DFT results

Experimentally, RuSi0.5Ge0.5 (alloy, P213) has a band gap of 0.2 eV (electrical transport). According to HSE06@PBE, monoclinic Ru$_{2}$GeSi [P2$_{1}$] (remark: doubtful: the k-points may have missed a band edge, or a crossing of bands) has a calculated smallest valence-to-conduction band gap at the same k-point of 0.430 eV.
Experimentally, PtSi (Pnma) has a volume of 14.95 Å³/atom (diffraction). At the PET-OMat-S (machine-learned potential) level, cubic PtSi (platinum silicide) [Pm$\bar{3}$m] shows a cell volume per atom of 14.5 Å^3/atom.
At the PBEsol+U level, tetragonal TiHfPb$_{2}$O$_{6}$ [P4mm] shows a calculated E$_{gap}$ of 2.39 eV.
At the SevenNet-l3i5+D3(BJ) (machine-learned potential) level, tetragonal NaCsHI [P4mm] shows a ΔE$_{f}$ of -0.87 eV/atom.